First-principles data

According to SCAN, tetragonal ordered Ga$_{0.25}$Al$_{0.75}$N (P-4m2) has a volume per atom of 10.6 Å³ per atom.
According to GGA-PBEsol, K2S (Fm-3m) (at 3 GPa) has a volume per atom of 29.1 Å³ per atom. In the lab, K2S (Fm-3m) at ambient pressure shows a volume of 33.65 Å³/atom (diffraction).
According to GGA-PBE, rock-salt ScSe (Fm-3m) has a volume per atom of 20.5 Å³ per atom. When it is measured, the volume is 20.09 Å³/atom (diffraction).
At the SevenNet-0 (machine-learned potential) level, NiAs-type SnCu shows a volume per atom of 19.4 Å³ per atom. Measurements on SnCu (P63/mmc) find a volume of 19.33 Å³/atom (diffraction).
According to PBE+D3(BJ), tetragonal AlBP$_2$ (P-4m2) (under 20 GPa) has a volume per atom of 13.6 Å³ per atom.
At the PBEsol+D3(BJ) level, hcp Cd (P6$_3$/mmc) shows a volume per atom of 19.7 Å³ per atom. As measured, Cd (P63/mmc) has a volume of 21.59 Å³/atom (diffraction).
At the r2SCAN+D3(BJ) level, Pd2CuIn (P-6m2) shows a volume per atom of 15.6 Å³ per atom.
At the GGA-PBE level, rutile SnO2 (P42/mnm) (+0.75% biaxial strain in the (001) plane) shows a volume per atom of 12.7 Å³ per atom. In experiments on unstrained SnO2 (P42/mnm), the volume is 11.91 Å³/atom (diffraction).
At the GGA-PBEsol level, alpha-LiGaO$_2$ (R-3m) shows a volume per atom of 8.9 Å³ per atom. As measured, LiGaO2 (Pna21) has a volume of 10.75 Å³/atom (diffraction).
According to DFT-LDA, nickeline (NiAs) (P6$_3$/mmc) has a volume per atom of 13.5 Å³ per atom. In the lab, it shows a volume of 14.07 Å³/atom (diffraction).
At the PBE+D3(BJ) level, sylvite (KCl) shows a volume per atom of 31.0 Å³ per atom. When KCl (Fm-3m) is measured, the volume is 30.94 Å³/atom (diffraction).
At the optB88-vdW level, trigonal CaAl$_2$Si$_2$ (P-3m1) shows a volume per atom of 21.1 Å³ per atom. As measured, CaAl2Si2 (P-3m1) has a volume of 21.11 Å³/atom (diffraction).
According to r²SCAN, cubic KCaF$_3$ (Pm-3m) has a volume per atom of 17.3 Å³ per atom.
At the DFT-LDA level, hexagonal Lu (P6$_3$/mmc) shows a volume per atom of 26.0 Å³ per atom. Experimentally, it has a volume of 29.69 Å³/atom (diffraction).
According to rev-vdW-DF2, cubic CeO$_2$ (under 6 GPa) has a volume per atom of 13.2 Å³ per atom. As measured, CeO2 (Fm-3m) at ambient pressure has a volume of 13.20 Å³/atom (diffraction).
According to DFT-LDA, cubic Rb$_2$Te has a volume per atom of 46.9 Å³ per atom.